Simulation summary

[DFT (PBEsol)] cubic CrN, Pd_Cr defect, 1 out of 16 (remark: not the ground state): unit-cell edge length a = 4.087 Å, average distance from the impurity site to the 6 nearest atoms = 2.141 Å
[hybrid DFT (HSE06)] Hg4Zn2Se3Te3 (space group Pm): theoretical gap between the highest occupied and lowest unoccupied levels = 0.000 eV
[DFT (PBEsol)] In2NAs (space group P1), neutral V_In defect (site 6 of 6), 24 atoms per supercell (remark: doubtful: the moment doesn't fit the electron count, so bands are partly filled on this k-mesh): total magnetization of the cell = 1.798 μ_B, maximum spin magnetic moment on a single atom = 0.423 μ_B
[vdW-DF2] Hf3Ti3CuTe2 (space group P-62m) (remark: doubtful: it includes the strain energy of another functional's geometry): mixing energy relative to Hf6CuTe2 and Ti6CuTe2 in the P-62m structure = 36.04 meV/atom
[hybrid DFT (HSE06)] M'-type YTaO4, Gd_Ta defect, 1 out of 4: theoretical largest gap near E_F = 3.676 eV, theoretical gap between the highest occupied and lowest unoccupied levels = 1.720 eV, total magnetization of the cell = 5 μ_B, maximum spin magnetic moment on a single atom = 6.819 μ_B; vs experimental value: YTaO4 (P2/c): optical gap = 5.1 eV (at an unstated temperature, from absorption and luminescence, on a powder)
[DFT (LDA)] InSb3Te6 (space group Pm): mixing energy relative to In2Te3 and Sb2Te3 in the R-3m structure = 2.197 meV/atom
[DFT (PBEsol)] RbCuC2 (space group P4_2/mmc), Sr_Rb defect, 1 out of 8: substitution energy = -0.68 eV
[r²SCAN-L] Rh7Al3(100) surface (space group C2/m), film thickness 12.8 Å (remark: doubtful: it includes the strain energy of another functional's geometry): E_surf = 2.11 J m-2